Compound; Symmetry; Case; Theory; Remark; Result; experiment
Y2Pt2In3; C2/m; (001) surface, 13.6 Å film; HSE06; -; near-Fermi-level density of states (DOS, window half-width ≈ 0.2 eV) 0.455 states/eV per atom; -
intermetallic MnFePt3Ni3; No. 115; -; PBEsol; -; "cell length a 3.694 Å; c-axis length 7.445 Å"; -
Al5GaAs3Sb3; No. 6; titanium replacing aluminum (site 2 of 5), 1 of 20 replaced; r2SCAN+rVV10; -; "total spin magnetic moment of the cell 1 μ_B; largest atomic spin magnetic moment 0.880 μ_B"; -
intermetallic RhCo6Ni2Al3; No. 69; neutral rhodium-on-cobalt antisite defect (next to 4 Al, 4 Co, 2 Ni and 2 Rh), 36-atom supercell, referenced to the pure elements; PBEsol; doubtful: it relaxed to a cell whose proportions differ from the given one's by over 8%; E_f -0.3 eV; -
intermetallic LaPd4Sn2; No. 140; (101) surface plane, 11.7-Å-thick slab; r2SCAN; -; work function φ 4.1 eV; -
lithium iridium chloride Li2IrCl6; No. 148; two-dimensional (2D) nanosheet, number of layers: 2; optB86b-vdW; -; "near-Fermi-level density of states (DOS, window half-width ≈ 0.2 eV) 0.727 states/eV per atom; spin polarization P close to the Fermi level -62.42 %"; -
intermetallic Nb5Ir4Pd; No. 123; -; SevenNet-0 (machine-learned potential); -; "polycrystalline shear modulus in the Voigt-Reuss-Hill approximation 45.95 GPa; Young's modulus (Voigt–Reuss–Hill average) 129.3 GPa; elastic stiffness c11 259.6 GPa; elastic stiffness c12 194.4 GPa; elastic stiffness c13 220.7 GPa; elastic stiffness c33 337.1 GPa"; -
AlGa7N6P2; No. 156; tin replacing phosphorus (next to 1 Al and 3 Ga), 1 of 8 replaced; PET-OMAD-S (machine-learned potential); -; substitution energy E_sub 1.9 eV; -
intermetallic TiNb3Mo4; No. 47; hafnium replacing niobium (site 1 of 2), doped with 8.33% hafnium; vdW-DF-cx; -; near-Fermi-level density of states (DOS, window half-width ≈ 0.4 eV) 1.003 states/eV per atom; -
MgGeP2; No. 122; arsenic replacing magnesium, 1 of 8 replaced; PET-OMAD-S (machine-learned potential); -; substitution energy E_sub 2.4 eV; -
rubidium calcium fluoride RbCaF3; No. 127; -; LDA; -; "polycrystalline shear modulus in the Voigt-Reuss-Hill approximation 30.32 GPa; Young's modulus (Voigt–Reuss–Hill average) 78.51 GPa; elastic stiffness c11 88.78 GPa; elastic stiffness c12 48.97 GPa; elastic stiffness c13 39.48 GPa"; RbCaF3 (perovskite, Pm-3m): shear modulus 27.28 GPa (298 K, Hill average of measured single-crystal constants, ultrasonic pulse)
B11 AuTi; No. 129; rhenium replacing gold, 1 of 16 replaced; PBEsol; doubtful: the average over energy may be far from the value at the Fermi level itself, and can even change the other way; near-Fermi-level density of states (DOS, window half-width ≈ 0.4 eV) 0.689 states/eV per atom; -
gallium aluminum antimonide Ga6AlSb7; No. 146; neutral missing antimony atom (site 3 of 3), simulation box of 28 atoms; PBEsol; doubtful; "total spin magnetic moment of the cell 0.204 μ_B; largest atomic spin magnetic moment 0.014 μ_B"; -
Rb2AgBiCl6; I4/m; Se substituting for Cl (4-fold site), 1 in 18; HSE06; -; "calculated largest eigenvalue gap in the neighborhood of the Fermi level 2.506 eV; calculated gap between the highest occupied and lowest unoccupied levels 0.000 eV"; -
Y2MgSiO6; No. 148; neutral missing silicon atom, simulation box of 40 atoms; r2SCAN; -; "total spin magnetic moment of the cell 4 μ_B; largest atomic spin magnetic moment 0.530 μ_B"; -
rubidium potassium rhodium fluoride Rb2KRhF6; No. 225; (110) surface plane, 12.6-Å-thick slab; SevenNet-l3i5+D3(BJ) (machine-learned potential); -; surface energy per unit area 0.4 J/m2; -
MnAs2F12; No. 2; -; HSEsol; -; largest atomic spin magnetic moment 4.472 μ_B; -
ZrAgAl; I4mm; (110) surface, 10.7 Å film; PBEsol; -; near-Fermi-level density of states (DOS, window half-width ≈ 0.2 eV) 0.643 states/eV per atom; -
rocksalt ScN; No. 225; rhenium replacing scandium, 1 of 16 replaced; LDA; doubtful: it includes the strain energy of another functional's geometry; substitution energy E_sub 4.0 eV; -
Mg2YCu2Ge2; R-3m; (11-20) surface, 4.2 Å film; HSE06; -; calculated energy gap 0.0 eV; -
Ag3O4; P21/c; -; PBEsol; -; atomic volume 13 Å^3/atom; volume 12.84 Å³/atom (diffraction)
cesium potassium bromide CsK2Br3; No. 71; (010) surface plane, 13.7-Å-thick slab; HISS; -; E_vac − E_VBM 7.0 eV; -
cesium ytterbium sulfide CsYbS2; No. 194; arsenic replacing sulfur, 1 of 16 replaced; r2SCAN+D3(BJ)-ATM; -; substitution energy E_sub 2.8 eV; -
intermetallic PdNi4; -; (110)-oriented film, ≈8-Å-thick layer, film plane {210} in the underlying cubic frame, outermost Ni exchanged for Pt; LDA; -; calculated energy gap 0.0 eV; -
Y4AuAl3; P4/mmm; (110) surface, 12.6 Å film; HSE06; -; calculated energy gap 0.0 eV; -
intermetallic Co2Ni; No. 139; -; r2SCAN; -; "near-Fermi-level density of states (DOS, window half-width ≈ 0.2 eV) 0.813 states/eV per atom; avg. Fermi velocity vF 3.892 10⁵ m/s; spin polarization P close to the Fermi level -69.27 %; largest atomic spin magnetic moment 1.913 μ_B"; -
Cu4Te2S; P21/m; neutral N interstitial, 28-atom cell; r2SCAN+SOC; -; near-Fermi-level density of states (DOS, window half-width ≈ 0.4 eV) 0.465 states/eV per atom; -
KCuTe; P63/mmc; (11-20) surface, 11.0 Å film; HSE06; -; E_vac − E_VBM 4.5 eV; -
magnesium manganese sulfide Mg5MnS6; No. 12; -; HSE06; -; "cell length a 6.368 Å; lattice parameter b 11.03 Å; c-axis length 6.367 Å"; -
magnesium cerium silicide MgCe2Si2; No. 127; zinc replacing magnesium, 1 of 6 replaced; PBEsol; doubtful: the average over energy may be far from the value at the Fermi level itself, and can even change the other way; spin polarization P close to the Fermi level 42.92 %; -
palladium copper arsenide Pd5CuAs; No. 123; neutral missing palladium atom (11-fold site), 28-atom supercell, referenced to the pure elements; HSE06; doubtful: it includes the strain energy of another functional's geometry; E_f 1.3 eV; -
V3SiC; Cmcm; (110) surface, 5.8 Å film; PBEsol; -; surface energy per unit area 3.2 J/m2; -